First-principles data

## monoclinic GaAlS3(001) (space group C2/m), 6.8 Å thick film
DFT-PBEsol results
ionization potential (IP): 6.67 eV

## wurtzite magnesium oxide(10-10), 8.6 Å thick film
HSE03 results
ionization potential (IP): 6.40 eV
expt.: MgO (Fm-3m): ionisation energy = 9.1 eV (UPS)

## Cd5Se2Te3 (space group Cm), (010) surface, 9.1 Å film
DFT-HSE06 results
ionization potential (IP): 6.01 eV

## trigonal MgBe2As2(11-20) (space group P-3m1), 11.3 Å thick film
DFT-r2SCAN results
ionization potential (IP): 4.75 eV

## monoclinic ordered ZnS0.75Se0.25(010) (space group Cm), 7.8 Å thick film
r2SCAN+rVV10 results
ionization potential (IP): 6.29 eV

## rhombohedral GaAlNP(11-20) (space group R3m), 8.7 Å thick film
DFT-r2SCAN results
ionization potential (IP): 4.82 eV

## orthorhombic ordered Ge0.25Si0.75(010) (space group Pmc21), film thickness: 6.7 Å, termination: H
DFT-PBEsol results
ionization potential (IP): 4.56 eV

## scheelite-type calcium molybdate(001) (space group I41/a), 8.5 Å thick film
DFT-PBEsol results
ionization potential (IP): 7.43 eV

## CdCl2 (space group R-3m), sheet, 3 layers
PBEsol+D3 results
ionization potential (IP): 8.07 eV

## α-tin monoxide, 2D slab, 4 monolayers
PBE+D3(BJ) results
ionization potential (IP): 4.20 eV
expt.: SnO (P4/nmm): ionisation energy = 4.65 eV (film, p-type, measured in air, photoelectron spectroscopy in air)

## cadmoselite (cadmium selenide), (11-20) surface plane, 4.3 Å thick film
HSE06@PBE results
ionization potential (IP): 6.46 eV
expt.: CdSe (wurtzite, P63mc): ionisation energy = 6.62 eV (photothreshold)

## WMoS4 (space group Cm), sheet, 1 layer
HSE06@PBE results
ionization potential (IP): 5.98 eV

## Cu2O (space group Pn-3m), (111) surface, 9.8 Å film
PBEsol+U results
ionization potential (IP): 5.31 eV
expt.: ionisation energy = 5.62 eV (cuprite, simple cubic, (111) face, 300 K, photoemission with 6 eV laser light)

## akimotoite (magnesium metasilicate) (space group R-3), (10-11) surface plane, 7.8 Å thick film
DFT (LDA) results
ionization potential (IP): 5.78 eV

## diamond cubic silicon(111), film thickness: 6.3 Å, termination: H
DFT (LDA) results
ionization potential (IP): 5.03 eV

## orthorhombic mercuric sulfate(100) (space group Pmn21), 13.1 Å thick film
DFT-PBEsol results
ionization potential (IP): 7.56 eV

## greenockite (cadmium sulfide), (11-20) surface plane, 8.3 Å thick film
DFT-r2SCAN results
ionization potential (IP): 6.38 eV
expt.: CdS (P63mc): ionisation energy = 7.26 eV (photoemission)

## WSeTe (space group P63mc), sheet, 1 layer
DFT-r2SCAN results
remark: doubtful
ionization potential (IP): 5.47 eV

## hexagonal InGaSSe (space group P63mc), 2D slab, number of layers: 1
PBE+D3(BJ) results
ionization potential (IP): 5.86 eV

## cubic ZrOSe(001) (space group P213), 11.6 Å thick film
DFT-PBEsol results
ionization potential (IP): 4.50 eV

## orthorhombic thallium metavanadate(010) (space group Pbcm), 11.0 Å thick film
DFT-PBEsol results
ionization potential (IP): 6.86 eV

## rhombohedral ordered Sn0.5Ge0.5(11-20) (space group R-3m), film thickness: 6.5 Å, termination: H
DFT (LDA) results
ionization potential (IP): 4.80 eV

## gallium arsenide, slab model of the (110) surface, t ≈ 8 Å, outermost As atoms replaced with P
revPBE results
ionization potential (IP): 4.89 eV

## beta-zirconium nitride chloride, 2D slab, number of layers: 1
DFT-HSE06 results
ionization potential (IP): 7.34 eV

## trigonal Ga3AlAs3Sb(11-20) (space group P3m1), 10.3 Å thick film
DFT-PBE results
ionization potential (IP): 4.91 eV

## monoclinic BiSb3Se4Te2 (space group Pm), 2D slab, number of layers: 1
HSE06@PBE results
ionization potential (IP): 5.84 eV

## rock salt silver bromide(001) (space group Fm-3m), 5.8 Å thick film
PBE+D3(BJ) results
ionization potential (IP): 5.68 eV
expt.: AgBr (Fm-3m): ionisation energy = 6 eV (photoemission threshold)

## hexagonal cadmium telluride(10-10), 16.2 Å thick film
revPBE results
ionization potential (IP): 5.25 eV
expt.: CdTe (F-43m): ionisation energy = 5.9 eV (photoemission threshold)

## monoclinic InGaAlN3(001) (space group P21), 9.8 Å thick film
DFT-PBEsol results
ionization potential (IP): 6.13 eV

## CdZn2O3 (space group C2), (100) surface, 5.1 Å film
DFT-PBE results
ionization potential (IP): 5.43 eV

## cuprite-type silver oxide(111), 10.9 Å thick film
DFT-PBEsol results
ionization potential (IP): 5.03 eV

## trigonal ordered GaSe0.5S0.5 (space group P-3m1), 2D slab, 3 monolayers
HSE06@PBE results
remark: doubtful
ionization potential (IP): 6.10 eV